Simulation summary

Calculations on Cr$_{2}$Cs$_{4}$S$_{5}$ (Cm) with PBEsol yield a net magnetic moment of 0.55 μB per atom.
Calculations on VPbNSb (P3m1) with LAK yield a net magnetic moment of 0.35 μB per atom.
Calculations on HgZn2Te3 (P63mc) with PBEsol yield an elastic constant C33 of 91.98 GPa, an elastic constant C44 of 15.93 GPa, a Poisson's ratio (Hill average) of 0.318, a longitudinal speed of sound in a polycrystal of 3.303 km/s, a transverse speed of sound in a polycrystal of 1.705 km/s and an elastic Debye temperature of 182.9 K.
With PET-OMat-S (machine-learned potential), we obtain for In2GaAl3N6 (Cm) a shear modulus (Hill average) of 91.13 GPa and a Young's modulus (Hill average) of 229.5 GPa.
With vdW-DF-cx, we obtain for AgNaH$_{2}$O$_{2}$ (Pma2) (+1.2% biaxial strain in the (010) plane) (remark: doubtful) a hole mass (harmonic mean over directions) of 2.420 m_e.
Calculations on a 2D form of GaTe with PBEsol yield an electron affinity of 3.97 eV.
With PBEsol, we obtain for Co$_{2}$PCl (P3m1) a net magnetic moment of 0.50 μB per atom.
Calculations on AlCuGeSe$_{4}$ (I$\bar{4}$) with PBEsol yield a lattice constant a of 5.465 Å, a lattice constant c of 10.65 Å, a density of 5.003 g/cm³, a mean distance to the nearest neighbour of 2.403 Å, a shortest distance from Ge to its first shell of neighbours of 2.400 Å and a longest distance from Ge to its first shell of neighbours of 2.400 Å. Experiment gives it a = 5.565, c = 10.682 Å (295 K, powder X-ray diffraction). Experiment gives AlCuGeSe4 (tetragonal) a density of 4.75 g/cm³ (experimental density).
With LDA, we obtain for SiGe$_{5}$ (I$\bar{4}$m2) (at 4.5 GPa) (remark: without LO-TO splitting) a highest zone-center phonon frequency of 423 cm⁻¹.
With PBEsol, we obtain for RbCsF$_{2}$ (P4/mmm) (remark: without LO-TO splitting) a highest zone-center phonon frequency of 171 cm⁻¹.
With PBE, we obtain for tetragonal ZrO$_{2}$ (-2.4% biaxial strain in the (110) plane) an energy relative to the unstrained cell of 17.10 meV/atom and a mean in-plane stress, positive in tension of -10.16 GPa.
With HSE06, we obtain for AuNaO$_{2}$ (C2/m) a calculated smallest direct gap of 3.332 eV.
With PBEsol, we obtain for NbTa$_{3}$Hf$_{2}$C$_{6}$ (Pm) a volume of 11.3 Å³ per atom.
Calculations on La2CdGe (Amm2) with PET-OMAD-S (machine-learned potential) (remark: without LO-TO splitting) yield a highest zone-center phonon frequency of 146 cm⁻¹.
Calculations on Fe$_{4}$Bi$_{2}$O$_{9}$ (P2$_{1}$/c) with PBE+U yield a net magnetic moment of 0.00 μB per atom.
With SevenNet-l3i5 (machine-learned potential), we obtain for rock-salt BaS (Fm$\bar{3}$m) (+0.5% biaxial strain in the (001) plane) a volume of 33.9 Å³ per atom. When unstrained BaS (Fm-3m) is measured, the volume is 32.58 Å³/atom (diffraction).
Calculations on Ru$_{2}$TaTi (P4/mmm) with PBE yield a density of states within about 0.2 eV of the Fermi level of 0.827 states/eV per atom and a mean Fermi velocity of 2.977 10⁵ m/s.
Calculations on Ni$_{3}$Co$_{4}$Fe$_{7}$ (Pm) with PBE yield a density of states within about 0.4 eV of the Fermi level of 1.015 states/eV per atom, a spin polarisation near the Fermi level of -44.07 % and a largest spin moment on one atom of 2.566 μB.
With SevenNet-0+D3(BJ) (machine-learned potential), we obtain for SnZn$_{4}$SiO$_{8}$ (F$\bar{4}$3m) (remark: without LO-TO splitting) a highest zone-center phonon frequency of 752 cm⁻¹.
Calculations on B$_{2}$AsSb (P$\bar{4}$m2) with PBEsol yield a bulk modulus of 120 GPa.
With r2SCAN, we obtain for ilmenite-type TiZnO$_{3}$ a mean electron effective mass of 3.21 electron masses.
With PBE, we obtain for AuLiS$_{2}$ (P$\bar{1}$) (P-1 order with 64% unlike pairs) a volume of 22.0 Å³ per atom.
With RPBE, we obtain for HfAl$_{2}$BaO$_{6}$ (R32) (remark: doubtful: it includes the strain energy of another functional's geometry) a formation energy of -2.84 eV per atom.
Calculations on Pb$_{4}$S$_{3}$Se (R$\bar{3}$m) (-1.5% biaxial strain in the (0001) plane) with PBEsol yield a volume of 26.0 Å³ per atom.
With PBEsol, we obtain for PtCo$_{2}$Fe (Pmm2) (+1.6% uniaxial strain along [010]) a longest distance from Fe to its first shell of neighbours of 2.628 Å and a mean transverse strain of -0.395 %.
With rSCAN, we obtain for Al$_{2}$ScYN$_{4}$ (Cm) a hole mass (harmonic mean over directions) of 0.534 m_e.
Calculations on NbTa$_{2}$N$_{3}$ (P$\bar{6}$) with PBEsol yield a volume of 11.2 Å³ per atom.
With PET-MAD-S 1.6+D3(BJ) (machine-learned potential), we obtain for SnGe2 (P-6m2) (+2% biaxial strain in the (0001) plane, other dimensions held) an energy relative to the unstrained cell of 8.225 meV/atom and a mean in-plane stress, positive in tension of 2.372 GPa.
With rev-vdW-DF2, we obtain for ScGe$_{2}$SbTe$_{5}$ (P3m1) (+3% biaxial strain in the (0001) plane) an energy relative to the unstrained cell of 12.31 meV/atom and a mean in-plane stress, positive in tension of 2.193 GPa.
With PBEsol, we obtain for TaW6 (Fmmm) (+2% biaxial strain in the (010) plane) a calculated band gap of 0.00 eV.
With PBEsol, we obtain for IrNiCu4Ga4 (P4mm) (-2.25% uniaxial strain along [001], other dimensions held) a density of states within about 0.2 eV of the Fermi level of 0.435 states/eV per atom, an energy relative to the unstrained cell of 4.047 meV/atom and a uniaxial stress, positive in tension of -4.409 GPa.
Calculations on NiAg$_{2}$Na$_{3}$O$_{4}$ (Pmn2$_{1}$) with r2SCAN yield a net magnetic moment of 0.00 μB per atom.